formula & space group & system & functional & remark & result & measured \\
\hline
ordered NbAs$_{0.25}$P$_{0.75}$ & C2, No. 5 & +3% uniaxial strain parallel to [010] & PET-OMAD-S (machine-learned potential) & - & volume 16.2 Å³/atom & - \\
ordered Sn$_{0.5}$Ge$_{0.5}$S & P4/nmm, No. 129 & - & rev-vdW-DF2 & - & volume 23.5 Å³/atom & - \\
GeZrN$_2$ & P$\bar{6}$m2, No. 187 & - & PBEsol & doubtful & density of states within about 0.2 eV of the Fermi level 0.277 states/eV per atom; mean Fermi velocity 2.576 10⁵ m/s & - \\
CdAu$_3$ & Pm$\bar{3}$m, No. 221 & - & PBE & - & volume 18.7 Å³/atom & CdAu3 (P4/mmm): volume 17.46 Å³/atom (diffraction) \\
Li$_2$ScTaRh$_4$ & R$\bar{3}$m, No. 166 & - & PBE & - & density of states within about 0.2 eV of the Fermi level 0.460 states/eV per atom & - \\
Hf$_3$CN$_2$ & P2/m, No. 10 & (100) in-plane biaxial strain of +3% & PBE & - & density of states within about 0.4 eV of the Fermi level 0.270 states/eV per atom & - \\
CuBiO2 & P4mm & - & PBE & - & elastic constant C13 27.39 GPa; elastic constant C33 36.41 GPa; elastic constant C44 6.88 GPa & - \\
HfZr$_2$S$_6$ & P$\bar{3}$m1, No. 164 & - & PBEsol & - & volume 18.3 Å³/atom & - \\